Simulation summary

Within SevenNet-l3i5 (machine-learned potential), Bi2 Cd1 K2 Rb2 (R-3m) (biaxial ε∥ = +1%, (10-10) plane) is found to have a volume of 53 Å³/atom.

Mn3 Pb1 (P63/mmc) (under 2 GPa pressure) was studied in SevenNet-l3i5 (machine-learned potential), where its volume equals 15 Å³/atom.

Within SevenNet-0 (machine-learned potential), ordered CdS0.5Se0.5 (Fddd) is found to have a volume of 22 Å³/atom.

Au4 Pd1 (Immm) was studied in GGA-PBEsol, where its volume equals 16 Å³/atom.

Within r²SCAN, Cu2 Hg1 S4 Si1 (I-42m) (under 4 GPa pressure) is found to have a volume of 18 Å³/atom.

O4 Ru1 W1 (I41md) was studied in mBEEF, where its volume equals 11 Å³/atom.

In experiments on unstrained C4H3N3 (Pc), the volume is 10.74 Å³/atom (158 K, diffraction). Within r²SCAN+D3(BJ), C4H3N3 (Pc) (uniaxial [001] strain of +3%) is found to have a volume of 10 Å³/atom.

CoNi2Ga (P4/mmm) (-1% biaxial strain in the (001) plane) was studied in HSE, where its volume equals 12 Å³/atom.

Within HSE, Ag4CdHgSn2S4Se4 (P1) (at 1 GPa) is found to have a volume of 26 Å³/atom.

Experimentally, C10H2CuF12O4 (P-1) at ambient pressure has a volume of 12.02 Å³/atom (100 K, diffraction). C10H2CuF12O4 (P-1) (at 1 GPa) was studied in r²SCAN+D3(BJ), where its volume equals 11 Å³/atom.

Within HSE, Li3 Ru2 Y1 (P6/mmm) is found to have a volume of 16 Å³/atom.

Within rVV10, Be1 Mg3 N2 O1 (P4/mmm) is found to have a volume of 10 Å³/atom.

N1 Nb1 Ta1 (P4/nmm) was studied in PET-OMat-S (machine-learned potential), where its volume equals 13 Å³/atom.

In the lab, Al1 Cu2 Ti1 (Fm-3m) shows a volume of 13.66 Å³/atom (diffraction). Al1 Cu2 Ti1 (P4/mmm) (ordered, space group P4/mmm, 33% unlike pairs) was studied in r²SCAN, where its volume equals 14 Å³/atom.

Within GGA-PBEsol, O6 Ru1 Ta1 Ti1 (P42nm) is found to have a volume of 11 Å³/atom.

Al1 As1 Ba2 Sn1 (P21/m) was studied in r²SCAN, where its volume equals 36 Å³/atom.